We ran DFT (r2SCAN) on Fr3RbCuAg3 [Fmmm] and found that its average volume per atom is 42.9 A^3/atom.
When monoclinic Li5CaZn5Sn [Cm, no. 8] is calculated with DFT (r2SCAN), the average volume per atom is 17.5 A^3/atom.
Measurements on SrC2 (I4/mmm) find a volume of 19.09 Å³/atom (diffraction). We ran DFT (r2SCAN) on monoclinic strontium acetylide [C2/m, no. 12] and found that its average volume per atom is 19.4 A^3/atom.
We ran DFT (r2SCAN) on orthorhombic Ta2Ti3C5 [Immm, no. 71] and found that its average volume per atom is 10.6 A^3/atom.
When rhombohedral Cu2NbVO6 [R3, no. 146] is calculated with DFT (r2SCAN), the average volume per atom is 10.6 A^3/atom.
When tetragonal Cs2RuO2Cl4 [I4/mmm, no. 139] is calculated with PET-MAD-S 1.6 (machine-learned potential), the average volume per atom is 28.6 A^3/atom.
When monoclinic Au4Ag2Cd2Sn [C2/m, no. 12] is calculated with hybrid DFT (HSE06), the average volume per atom is 19.4 A^3/atom.
When tetragonal Pt2Ni [I4/mmm, no. 139] is calculated with DFT (r2SCAN), the average volume per atom is 13.9 A^3/atom.
We ran DFT (PBEsol) on orthorhombic SnSiO4 [C222_1, no. 20] and found that its average volume per atom is 16.2 A^3/atom.
When orthorhombic GaAlAsSb [Pmm2, no. 25] is calculated with hybrid DFT (HSE06), the average volume per atom is 25.9 A^3/atom.
When tetragonal Y4CSn2 [I4/mmm, no. 139] is calculated with SevenNet-l3i5 (machine-learned potential), the average volume per atom is 26.4 A^3/atom.
We ran MACE-MPA-0 (machine-learned potential) on orthorhombic Mn2Pt6Ni [Fmmm, no. 69] (remark: not the ground state) and found that its average volume per atom is 14.8 A^3/atom.